First-principles data

PtCu3 [Pm-3m], at 6 GPa; DFT-PBEsol; a: 3.633 Å; density: 13.36 g/cm³; average nearest-neighbor distance ⟨d_NN⟩: 2.569 Å; d_min(Pt–first shell): 2.569 Å; longest Pt bond length in the first coordination shell: 2.569 Å; volume change: -2.781 % [measured: PtCu3 (cP4, Pm-3m) at ambient pressure: a = 3.68 Å]
antiperovskite Ca3NBi [Pm-3m]; DFT-PBEsol; VRH Poisson's ratio: 0.165; longitudinal sound velocity v_l (polycrystalline): 5.035 km s⁻¹; transverse acoustic velocity v_T in polycrystalline form: 3.188 km s⁻¹; Debye temperature (elastic): 368.2 K
ScInGaN₃ [#156]; PBEsol on HSE06 bands with spin–orbit coupling; direction-averaged μ_e at 300 K: 270.7 cm²/Vs; basal-plane electron mobility at 300 K: 259.6 cm²/Vs; c-axis component of the electron mobility tensor at 300 K: 293.0 cm²/Vs; hole mobility at 300 K averaged over x, y and z: 80.95 cm²/Vs; μ_h (⊥ c, 300 K): 69.37 cm²/Vs; hole mobility along the c axis at 300 K: 104.1 cm²/Vs
TlBiS₂ [#166], at 6 gigapascals; DFT-PBEsol; a: 3.969 Å; c lattice constant: 20.79 Å; density: 8.388 g/cm³; average nearest-neighbor distance ⟨d_NN⟩: 2.826 Å; d_min(Bi–first shell): 2.777 Å; longest Bi bond length in the first coordination shell: 2.777 Å [measured: TlBiS2 (R-3m) at ambient pressure: a = 4.104, c = 21.872 Å (295 K, diffraction)]
gamma TiAl, at 6 gigapascals; DFT-PBE (remark: without LO-TO splitting); top zone-centre optical mode: 329 cm⁻¹
ordered Mg₀.₅Cd₀.₅S [#156]; DFT-PBEsol; calculated smallest direct gap: 1.767 eV
rock-salt NaF; PBE+D3(BJ); atomic volume: 12 Å³ per atom [measured: volume = 12.49 Å³/atom (341 K, diffraction)]
LiBC [#194], uniaxial strain ε = +1% along [1-100]; GLLB-SC; calculated smallest direct gap: 2.414 eV
IrRhAg₂ [#156]; DFT (r2SCAN); K_0: 179 GPa
InAl2P2As [I-4m2], +3% biaxial strain in the (001) plane; PBEsol+D3; E_strained − E_unstrained: 12.52 meV per atom; mean in-plane stress σ_∥ (positive = tensile): 2.833 GPa
AlBN₂ [#160], (11-20)-plane biaxial strain: -2%; DFT-PBEsol; atomic volume: 8 Å³ per atom
rutile SnO₂, +1.5% (001) biaxial strain, out-of-plane dimension fixed; LDA (VWN); conduction-band effective mass: 0.16 m_0 [measured: unstrained SnO2 (P42/mnm): electron mass = 0.3 m_e (density-of-states)]